{"compound": "ordered ZrGa₀.₂₅Al₀.₇₅", "space_group": "Pmmm", "method": "MACE-MPA-0 (machine-learned potential)", "volume per atom [A^3/atom]": 19.2}
{"compound": "TiTaSiGe", "space_group": "Cm", "method": "PET-MAD-S 1.6 (machine-learned potential)", "volume per atom [A^3/atom]": 15.9}
{"compound": "HfPt3Se4Te4", "space_group": "P3m1", "method": "r2SCAN+D3(BJ)", "volume per atom [A^3/atom]": 24.9}
{"compound": "PtS₂", "space_group": "Pnnm", "method": "PBEsol", "volume per atom [A^3/atom]": 17.5, "observed": "PtS2 (P-3m1): volume 18.26 Å³/atom (diffraction)"}
{"compound": "fcc Li", "method": "PBE+D3(BJ)", "volume per atom [A^3/atom]": 18.3, "observed": "volume 21.35 Å³/atom (diffraction)"}
{"compound": "LiZrPt₆", "space_group": "P4/mmm", "method": "PET-OMat-S (machine-learned potential)", "volume per atom [A^3/atom]": 15.6}
{"compound": "CaI₂", "space_group": "Pnnm", "method": "SevenNet-0 (machine-learned potential)", "volume per atom [A^3/atom]": 42.9}
{"compound": "NaLuO₂", "space_group": "I4₁/amd", "method": "MACE-MPA-0 (machine-learned potential)", "volume per atom [A^3/atom]": 13.0}
{"compound": "TiSn₄S₁₀", "space_group": "C2/m", "method": "LDA", "volume per atom [A^3/atom]": 20.7}
{"compound": "In", "space_group": "I4/mmm", "method": "PBEsol", "volume per atom [A^3/atom]": 25.4, "observed": "volume 26.14 Å³/atom (diffraction)"}
{"compound": "TaNbN2", "space_group": "P-6m2", "method": "PBE", "volume per atom [A^3/atom]": 10.9}
{"compound": "NbSnS₄", "space_group": "P2/m", "method": "PBE+D3(BJ)", "volume per atom [A^3/atom]": 21.0}
{"compound": "Si-I", "method": "LDA", "volume per atom [A^3/atom]": 20.0, "observed": "volume 20.02 Å³/atom (diffraction)"}
{"compound": "Cd₂HgZn₅S₈", "space_group": "Pm", "method": "PET-OMat-S (machine-learned potential)", "volume per atom [A^3/atom]": 22.4}
{"compound": "HfSi₂N₄", "space_group": "Pm", "method": "GFN1-xTB (tight binding)", "volume per atom [A^3/atom]": 12.6}
{"compound": "BiSbSe₂Te", "space_group": "R3m", "method": "PBE+D3(BJ)", "volume per atom [A^3/atom]": 28.8}
{"compound": "PbBr₂", "space_group": "R-3m", "method": "rVV10", "volume per atom [A^3/atom]": 35.7, "observed": "PbBr2 (Pnma): volume 30.34 Å³/atom (diffraction)"}
{"compound": "WMo", "space_group": "Cmmm", "method": "PBE", "volume per atom [A^3/atom]": 15.9}
{"compound": "LuYIr6B2C2", "space_group": "P-6m2", "method": "RPBE", "volume per atom [A^3/atom]": 13.5}
{"compound": "AsSbI₆", "space_group": "R3", "method": "PBE+D3(BJ)", "volume per atom [A^3/atom]": 38.2}
{"compound": "Fe₂Co₂PtNi", "space_group": "Amm2", "method": "PET-OMat-S (machine-learned potential)", "volume per atom [A^3/atom]": 12.0}
{"compound": "NaLiNb₂O₆", "space_group": "R3", "method": "PBE", "volume per atom [A^3/atom]": 11.8}
{"compound": "TiNbMo₂", "space_group": "Imm2", "method": "MACE-MPA-0 (machine-learned potential)", "volume per atom [A^3/atom]": 16.4}
{"compound": "LuAsS₄", "space_group": "I4₁/amd", "method": "SevenNet-0 (machine-learned potential)", "volume per atom [A^3/atom]": 24.6}